First-principles data

Q: What does r²SCAN give for Hg3Sb2 in Pn-3m, cubic?
A: The calculated band gap is 0.0 eV.

Q: What does GGA-PBEsol give for AlIn3Sc2N6 in Amm2, orthorhombic (+3% [010] uniaxial strain)?
A: The hole mass (harmonic mean over directions) is 0.809 m_e, the energy relative to the unstrained cell is 6.404 meV/atom and the uniaxial stress, positive in tension is 5.835 GPa.

Task: estimate the DFT-LDA result for GaAs (biaxial ε∥ = -2%, (001) plane) (remark: without LO-TO splitting).
Answer: highest zone-center phonon frequency 278 cm⁻¹
In the lab, unstrained GaAs (F-43m) shows a highest zone-centre phonon of 267.5 cm⁻¹ (zone-centre TO phonon).

Task: estimate the GW (G0W0@LDA) result for 1T-HfS2 (uniaxially strained by +2% along [1-100], zero transverse strain).
Answer: calculated smallest direct gap 2.922 eV

Task: estimate the DFT-LDA result for GeSiN2O in Cc, monoclinic (biaxial ε∥ = -3%, (010) plane).
Answer: mean electron effective mass 0.49 electron masses

Q: What does DFT-LDA give for an atomically thin sheet of GaS?
A: The ionization potential is 6.3 eV.

Q: What does PBE+D3(BJ) give for In2GaAlSe6 in Cm?
A: The mean electron effective mass is 0.26 electron masses.

Task: estimate the PET-OMAD-S (machine-learned potential) result for ordered Sn0.1Ge0.1Si0.8 in R3m, rhombohedral (biaxial ε∥ = +1.5%, (0001) plane).
Answer: volume 22 Å³ per atom

Task: estimate the PW91 result for an atomically thin sheet of WCu2S2Se2 (-1.6% in-plane biaxial strain) (remark: doubtful).
Answer: mean electron effective mass 1.12 electron masses

Task: estimate the r²SCAN result for LuAuSn in F-43m.
Answer: formation energy -0.9 eV per atom

Q: What does PET-OMat-S (machine-learned potential) give for Sr2HfMnO6 in P4/mmm (remark: not the ground state)?
A: The volume is 13 Å³ per atom.

Q: What does GGA-PBE give for Hg3SSe2 in I-4m2, tetragonal (keeping the Cd3SSe2 lattice)?
A: The lowest optical phonon at the zone centre (negative if imaginary) is 17.19 cm⁻¹.